DFT results

At the r2SCAN level, tetragonal ScCo₂Sn (P4/mmm) (ordered, space group P4/mmm, 67% unlike pairs) (remark: doubtful) shows a cell volume per atom of 15.0 Å³/atom. As measured, ScCo2Sn (Fm-3m) has a volume of 14.81 Å³/atom (diffraction).
At the HSE06 level, monoclinic GaAlBSb₃ (Cm) shows a cell volume per atom of 25.0 Å³/atom.